DFT results

When zinc-blende SiGe (F-43m) (+1.12% shear strain between [110] and [001]) is calculated with PBEsol (remark: without LO-TO splitting), the highest Γ-point phonon frequency is 408 cm-1. Measurements on Si0.5Ge0.5 (diamond-type random alloy, Fd-3m) find a highest zone-centre phonon of 490 cm⁻¹ (film, 300 K, Raman scattering).
When TlNbO3 (Pbcm) is calculated with PBEsol (remark: without LO-TO splitting), the highest Γ-point phonon frequency is 893 cm-1.